First-principles data

compound, symmetry, system, theory, remark, result, experimental value
ordered Sn0.125Si0.875C, "R3m, No. 160", -, SevenNet-0 (machine-learned potential), -, VRH shear modulus G 106.4 GPa; aggregate Young's modulus Y (VRH) 268.9 GPa; elastic constant C11 332.3 GPa; elastic constant C12 119.2 GPa; elastic constant C13 104.6 GPa; elastic constant C33 386.1 GPa, -
HfTa4C5, I4/m, "(110) surface, 10.0 Å film", SCAN+rVV10, -, DOS near E_F (about ±0.2 eV) 0.335 states/eV per atom, -
TaPbSeS, "C2/m, No. 12", -, r2SCAN, -, mean atomic volume 23 Å³ per atom, -
Ru5CoAl6, P4/mmm, "neutral Ru vacancy (site 2 of 3), 24-atom cell, from the pure elements", LDA, doubtful: it includes the strain energy of another functional's geometry, energy of formation 1.5 eV, -
(10-10) MgYNi2Si2 surface, "P-3m1, No. 164", 17.4 Å film, r2SCAN, -, work function 4.7 eV, -
(100) ZrInAl2 surface, "I-4m2, No. 119", 8.0 Å film, PBEsol, -, work function 4.2 eV, -
Sr2Zn3Ga5, "P-4m2, No. 115", "V_Zn (q = 0) (5-fold site), 30-atom cell", PBEsol, -, DOS near E_F (about ±0.4 eV) 0.379 states/eV per atom, -
Ga4Al3P2As5, "R3m, No. 160", "Fe_Ga (site 3 of 4), 1 in 12", r2SCAN+rVV10, -, ΔE_sub 1.7 eV, -
enargite-type Cu3PSe4, -, "Mn_Cu (site 2 of 2), 1 in 12", TPSSh, -, net spin magnetization integrated over the cell 4 μ_B; maximum atom-resolved spin moment 4.203 μ_B, -
SrLa2Ag6, "P6/mmm, No. 191", -, AM05, -, DOS near E_F (about ±0.4 eV) 0.673 states/eV per atom, -
PtCu3, I4/mmm, -, WC, doubtful: it includes the strain energy of another functional's geometry, heat of formation -0.1 eV per atom, "PtCu3 (Pm-3m): formation enthalpy -43.19 kJ/mol (powder, direct synthesis calorimetry)"
ordered Hf0.5Zr0.5Se0.5Te1.5, "Cm, No. 8", "atomically thin sheet, 2 layers", LDA, -, DOS near E_F (about ±0.2 eV) 0.209 states/eV per atom, -
CaYAuAg, F-43m, "Cd substituting for Au, 1 in 8", r2SCAN, -, lattice parameter a 7.233 Å; ⟨d⟩ from the doped site to its 8 NNs 3.206 Å; atomic volume change ΔΩ/Ω_0 1.093 %, -
Ga2AlAsSe3, "Cm, No. 8", "Hg_Al, 1 in 6", LDA, doubtful: it includes the strain energy of another functional's geometry, ΔE_sub 1.7 eV, -
MgB4, "Pnma, No. 62", "Br_B (5-fold site), 1 in 32", OFR2, -, theoretical widest DOS gap near the Fermi level E_F 0.659 eV; theoretical occupied-unoccupied gap 0.659 eV, -
TaPt4, I4/m, "(101) surface, 13.3 Å film", PBEsol, -, work function 5.2 eV, -
(010) La3ScO6 surface, "Amm2, No. 38", 9.3 Å film, r2SCAN+D3(BJ), -, specific surface energy 1.7 J m-2, -
BaMg2P2O8, P-3, "(10-11) surface, 4.0 Å film", HSE06, -, CBM depth below vacuum 1.7 eV, -
TaS2, "R-3m, No. 166", "Br_S (site 2 of 2), 1 in 16", SevenNet-l3i5 (machine-learned potential), doubtful: it includes the strain energy of another functional's geometry, ΔE_sub 0.2 eV, -
Mg2PtSn, P4/mmm, "Cu substituting for Pt, 1 in 8", PBEsol, -, ΔE_sub 1.5 eV, -
MgScRhPd, F-43m, "(110) surface, 6.7 Å film", HISS, -, theoretical E_gap 0.0 eV, -
PbHg4Se5, Imm2, "(100) surface, 6.6 Å film", HSE06, -, theoretical lowest direct band-gap energy E_dir 1.493 eV, -
(100) ZrPd3 surface, "I4/mmm, No. 139", 5.9 Å film, r2SCAN+rVV10, doubtful: it includes the strain energy of another functional's geometry, specific surface energy 2.3 J m-2, -
Zr2TiSn2Se10, C2/m, "neutral Se vacancy (next to 1 Ti and 2 Zr), 30-atom cell", rVV10, -, DOS near E_F (about ±0.4 eV) 0.339 states/eV per atom, -